Computed values

formula; symmetry; case; method; remark; result; lab value
Cd2MgO7Zn4; Cm, monoclinic; -1% biaxial strain in the (001) plane; HSE06; -; "lattice constant a 10.23 Å; lattice constant b 3.056 Å; lattice constant c 9.537 Å; density 6.977 g/cm³; mean distance to the nearest neighbour 2.115 Å; shortest distance from O to its first shell of neighbours 2.052 Å"; -
Hf2RuZn; Fm-3m, cubic; -; HSE06; -; bulk modulus 161 GPa; -
SrSnO3; Imma; +2.25% shear strain between [001] and [100]; LDA; -; "energy relative to the unstrained cell 0.731 meV/atom; shear stress 0.858 GPa"; -
Mg2HfRh4In; P4/mmm; -; WC; doubtful: the average over energy may be far from the value at the Fermi level itself, and can even change the other way; density of states within about 0.2 eV of the Fermi level 0.215 states/eV per atom; -
AlPtTi; P6_3/mmc, hexagonal; -; r²SCAN; -; lowest optical phonon at the zone centre (negative if imaginary) 87.89 cm⁻¹; -
Ag3LaPt2; P6/mmm, hexagonal; -; PBEsol; -; "resistivity times mean free path, ρλ (in the basal plane) 32.92 10⁻¹⁶ Ω m²; resistivity times mean free path, ρλ (along c) 12.27 10⁻¹⁶ Ω m²; Poisson's ratio (Hill average) 0.332; longitudinal speed of sound in a polycrystal 4.021 km/s; transverse speed of sound in a polycrystal 2.015 km/s; elastic Debye temperature 250.9 K"; -
potassium tantalate; Pm-3m, cubic; -; LDA; -; volume 12.4 Å³ per atom; volume = 12.69 Å³/atom (298 K, diffraction)
Re2S5TeW; P3m1, trigonal; -; rVV10; -; formation energy -0.42 eV per atom; -